Simulation summary

Ta₇Cu₆ (No. 166), +1% biaxial strain in the (0001) plane by r2SCAN => lattice constant a 5.010 angstrom, c 27.14 angstrom, density 13.91 g/cm^3, ⟨d_NN⟩ 2.581 angstrom, shortest bond length from Cu to its first coordination sphere 2.459 angstrom, distance from copper to the furthest atom in its first coordination sphere 3.031 angstrom
C14H14N4O6 (P-1), at 4.5 GPa by r²SCAN+D3(BJ) => lattice constant a 3.319 angstrom, lattice parameter b 7.205 angstrom, c 12.12 angstrom, density 1.948 g/cm^3, ⟨d_NN⟩ 1.130 angstrom, shortest bond length from H to its first coordination sphere 1.017 angstrom; vs experiment: C14H14N4O6 (P-1): a = 3.671, b = 7.603, c = 12.478 Å (single crystal, 100 K, single-crystal X-ray diffraction, on the paper's own axes)